DFT (PBEsol) predicts that orthorhombic ZnCuSi2 (space group Pmn21) has an E_form of 0.18 eV atom⁻¹.
r2SCAN meta-GGA predicts that monoclinic CrTi2VC4 (space group C2/m) (+1.6% biaxial strain parallel to (100)) has a largest Ti–ligand distance in the first coordination shell of 2.155 Å and a (100) out-of-plane strain of -0.921 %.
DFT (PBE) gives B2 MgLa (space group Pm-3m) (-3% biaxial strain in the (001) plane, other dimensions held) (remark: doubtful) an E(ε) − E(0) of 13.90 meV atom⁻¹.
DFT (PBEsol) predicts that monoclinic Ti3Hf2C2N3 (space group Cm) (-4.5% biaxial strain parallel to (010)) has a largest N–ligand distance in the first coordination shell of 2.213 Å and a (010) out-of-plane strain of 2.816 %.
DFT (PBEsol) predicts that orthorhombic ordered NbAs0.5P0.5 (space group Imm2) (+0.75% uniaxial deformation along [001]) has a largest As–ligand distance in the first coordination shell of 2.608 Å and a mean lateral strain ε_lat of -0.200 %.
SevenNet-l3i5 (machine-learned potential) predicts that bcc gold has a volume per atom of 18.3 Å^3/atom. Experimentally, Au (Fm-3m) has a volume of 16.96 Å³/atom (diffraction).
DFT-LDA gives trigonal ordered W0.5Mo0.5S1.75Se0.25 (space group P3m1) (-2% biaxial strain parallel to (0001)) a hole effective mass (harmonic mean over directions) of 1.038 m0.
DFT (PBEsol) predicts that trigonal YAlN2 (space group P3m1) has an elastic stiffness coefficient c33 of 206.1 GPa, an elastic stiffness coefficient c44 of 35.07 GPa, a Hill-averaged Poisson ratio of 0.360, a polycrystalline P-wave velocity of 6.780 km s⁻¹, a v_t (polycrystal) of 3.168 km s⁻¹ and an elastic Debye temperature θ_D of 439.7 K.
MS2 predicts that monoclinic PbMg5S3Se3 (space group Cm) (at a pressure of 8 GPa) has a volume per atom of 21.5 Å^3/atom.
rSCAN gives monoclinic ordered In0.4Ga0.2Al0.4Sb (space group Cm) (-1.5% biaxial strain parallel to (001)) a hole effective mass (harmonic mean over directions) of 0.119 m0, an E(ε) − E(0) of 4.146 meV atom⁻¹ and a mean in-plane stress σ_∥ (positive = tensile) of -1.386 GPa.
DFT (PBEsol) predicts that rhombohedral Cs4ZrGeCl12 (space group R-3m) has a computed band gap of 2.56 eV.
CHGNet 0.3.0+D3(BJ) (machine-learned potential) gives trigonal Sc2AlN3 (space group P-3m1) (-0.8% uniaxial deformation along [0001]) (remark: without LO-TO splitting) a highest phonon wavenumber at q = 0 (without LO–TO splitting) of 660 1/cm.
DFT (PBEsol) gives B1 lithium chloride (+2.4% (110) biaxial strain, out-of-plane dimension fixed) a lowest q = 0 optical phonon frequency ν_opt (minus sign if imaginary) of 157.3 1/cm, an average high-frequency dielectric constant of 3.017 and an isotropically averaged refractive index n(λ → ∞) of 1.737. Measurements on unstrained LiCl (Fm-3m) find an electronic permittivity of 2.747. Measurements on unstrained LiCl (NaCl type, Fm-3m) find a refractive index of 1.662 (at 589 nm, 291 K).
DFT (PBEsol) predicts that monoclinic Mg3In2GeO8 (space group Cm) (cell parameters taken from Cd3In2GeO8) has a conduction-band effective mass of 0.23 m0.
PET-MAD-S 1.6 (machine-learned potential) predicts that hexagonal Al5C3P (space group P63mc) has a volume per atom of 13.2 Å^3/atom.
PET-OMAD-S (machine-learned potential) gives tetragonal La2AgPbSb4 (space group P-4m2) an E_form of -0.59 eV atom⁻¹.
DFT (PBE) gives monoclinic ordered Mg0.375Hg0.375Zn0.25S (space group C2/m) a conduction-band effective mass of 0.24 m0.
DFT (PBEsol) predicts that SrCaSn2O6 (space group P4/mmm) has a conduction-band effective mass of 0.21 m0.
rev-vdW-DF2 gives Sb (space group Pm-3m) a volume per atom of 29.9 Å^3/atom. Experiment gives it a volume of 31.55 Å³/atom (diffraction).
rVV10 predicts that hexagonal NaNbS2 (space group P63/mmc) (-2.25% biaxial strain parallel to (0001)) has a volume per atom of 17.7 Å^3/atom. In the lab, unstrained NaNbS2 (P63/mmc) shows a volume of 17.81 Å³/atom (diffraction).
PET-OMAD-S+D3(BJ) (machine-learned potential) gives Cd4Zn2S3Se3 (space group P3m1) (+1.5% shear strain between [11-20] and [0001]) an E(ε) − E(0) of 0.281 meV atom⁻¹ and a σ_shear of 0.246 GPa.
r2SCAN meta-GGA gives rhombohedral indium fluoride (space group R-3c) a computed lowest direct bandgap of 5.108 eV. When it is measured, the band gap is 8.2 eV.
DFT (PBEsol) gives L12 Ag3Au (space group Pm-3m) (remark: without LO-TO splitting) a highest phonon wavenumber at q = 0 (without LO–TO splitting) of 188 1/cm.
DFT (PBE) gives hexagonal close-packed zirconium a bulk modulus B of 94 GPa. Measurements on it find a bulk modulus of 89 GPa.